Computed values

Calculations on BGaP2 [R3m] with PBEsol on HSE06 bands+SOC yield a hole mobility at 300 K (in the basal plane) of 701.3 cm²/(V s), a hole mobility at 300 K (along c) of 247.9 cm²/(V s), a hole mobility at 300 K (in the strained plane, on average) of 701.3 cm²/(V s) and a hole mobility at 300 K (normal to the strained plane) of 247.9 cm²/(V s). Calculations on AlB2-type B2Sc with DFT (PBEsol) yield a density of states within about 0.4 eV of the Fermi level of 0.293 states/eV per atom, a shear modulus (Hill average) of 203.0 GPa, a Young's modulus (Hill average) of 455.4 GPa, an elastic constant C11 of 513.4 GPa, an elastic constant C12 of 52.57 GPa and an elastic constant C13 of 74.67 GPa. As measured, B2Sc (P6/mmm) has a Young's modulus of 480 GPa (experiment quoted from Levchenko et al.). Calculations on CuRhTi2 [P4mm] with DFT (PBEsol) yield a density of 7.677 g/cm³, a mean distance to the nearest neighbour of 2.570 Å, a lattice constant a of 3.112 Å, a lattice constant c of 5.857 Å and a mean distance from the Rh site to its 14 nearest neighbours of 2.800 Å. Calculations on AlBaGeH [P3m1] (-2% biaxial strain parallel to (0001)) with r2SCAN meta-GGA yield a mean electron effective mass of 0.52 m_e. Calculations on hexagonal-diamond Ge (pressurized to 3 GPa) with DFT (PBEsol) yield a lattice constant a of 3.942 Å, a lattice constant c of 6.499 Å, a density of 5.516 g/cm³, a mean distance to the nearest neighbour of 2.418 Å, a shortest distance from Ge to its first shell of neighbours of 2.418 Å and a longest distance from Ge to its first shell of neighbours of 2.432 Å. In experiments on Ge (Fd-3m) at ambient pressure, the density is 5.323 g/cm³ (at STP). In experiments on Ge (P63/mmc), a = 3.986, c = 6.577 Å (nanostructure, synchrotron X-ray diffraction). Calculations on ScAlN2 [P-4m2] (+1.5% biaxial strain in the (100) plane) with DFT (PBEsol) yield a volume of 12.6 Å³/atom. Calculations on w-BN [P63mc] with PBEsol on HSE06 bands+SOC yield an electron mobility at 300 K (mean over directions) of 2481 cm²/(V s), an electron mobility at 300 K (in the basal plane) of 2258 cm²/(V s), an electron mobility at 300 K (along c) of 2927 cm²/(V s), a hole mobility at 300 K (mean over directions) of 486.1 cm²/(V s), a hole mobility at 300 K (in the basal plane) of 547.9 cm²/(V s) and a hole mobility at 300 K (along c) of 362.4 cm²/(V s). Experimentally, BN (cubic, F-43m) has an electron mobility of 200 cm²/(V s) (300 K), a hole mobility of 500 cm²/(V s) (300 K, p-type, acceptor concentration 5e18 cm-3) and a hole mobility of 500 cm²/(V s) (300 K). Experimentally, BN (zincblende, F-43m) has an electron mobility of 200 cm²/(V s) (n-type, highest achieved, donor density 6e16 cm-3). Calculations on 1T-PdTe2 (pressurized to 2 GPa) with revPBE yield a density of states within about 0.2 eV of the Fermi level of 0.507 states/eV per atom and a mean Fermi velocity of 6.499 10⁵ m/s. With PET-MAD-S 1.6 (machine-learned potential), we obtain for Al2GaNP2 [P3m1] a lowest optical phonon at the zone centre (negative if imaginary) of 92.85 cm⁻¹. With PET-OMAD-S (machine-learned potential), we obtain for AsB6Sb5 [Cm] a shear modulus (Hill average) of 71.55 GPa, a Young's modulus (Hill average) of 174.8 GPa, a highest zone-centre vibration of the computed cell of 631.9 cm⁻¹, an energy of mixing from BAs and BSb in the F-43m structure of 19.87 meV/atom, a Poisson's ratio (Hill average) of 0.222 and a Vickers hardness (empirical estimate) of 10.80 GPa. Calculations on CNNaO [R3m] with DFT (PBEsol) yield a lowest optical phonon at the zone centre (negative if imaginary) of 116.8 cm⁻¹. With r2SCAN meta-GGA, we obtain for RbAuTe [P63/mmc] a formation energy of -0.78 eV/atom. With PET-OMAD-S (machine-learned potential), we obtain for C2SiTi [P3m1] (remark: without LO-TO splitting) a highest zone-center phonon frequency of 727 cm-1. Calculations on SrRh2P2 [I4/mmm] with DFT (PBEsol) yield a density of 6.617 g/cm³, a mean distance to the nearest neighbour of 2.514 Å, a lattice constant a of 3.908 Å, a lattice constant c of 11.68 Å and a mean distance from the Rh site to its 4 nearest neighbours of 2.340 Å. As measured, it has a = 3.937, c = 11.715 Å (single crystal, 297.9 K, single-crystal X-ray diffraction). Calculations on HfSiC2 [P3m1] (-2.4% uniaxial strain along [1-100]) with PBEsol on HSE06 bands+SOC (remark: doubtful) yield an electron mobility at 300 K (mean over directions) of 535.6 cm²/(V s), an electron mobility at 300 K (along the stress) of 736.3 cm²/(V s) and an electron mobility at 300 K (across the stress, on average) of 435.3 cm²/(V s). With r2SCAN meta-GGA, we obtain for D022 TiAl3 [I4/mmm] a density of states within about 0.2 eV of the Fermi level of 0.405 states/eV per atom and a mean Fermi velocity of 5.039 10⁵ m/s.